GaAlN2, (11-20) film, about 8 Å thick / HSE06@PBE / ionisation energy 6.58 eV
SiO₂, (001) slab, approximately 9 Å thick / GGA-PBE / ionisation energy 8.15 eV
ordered AlAs₀.₅P₀.₅ in No. 115 / GGA-PBEsol / volume 21.7 Å3/atom
In₃La in No. 221 / GGA-PBEsol / lattice parameter a 4.700 Å / calculated density 7.732 g cm⁻³ / average nearest-neighbor distance ⟨d_NN⟩ 3.323 Å / minimum distance between any two atoms 3.323 Å; vs experiment: a = 4.739 Å
Ca₆N₂SbAs in No. 225 / PET-OMat-S+D3(BJ) (machine-learned potential) / volume 21.5 Å3/atom
L10 CuNi in No. 123 / r2SCAN+rVV10 (remark: doubtful) / DOS within ~0.4 eV of E_F 1.052 states/eV per atom
HfSSe in No. 11, two-dimensional structure, 3-layer-thick film / PBE+rVV10L / calculated band gap 0.75 eV
Al₂NiPt in No. 139, substitutional gold on the platinum site (AuPt), 1/8 substitution / AM05 (remark: doubtful: it includes the strain energy of another functional's geometry) / ΔE_sub 1.42 eV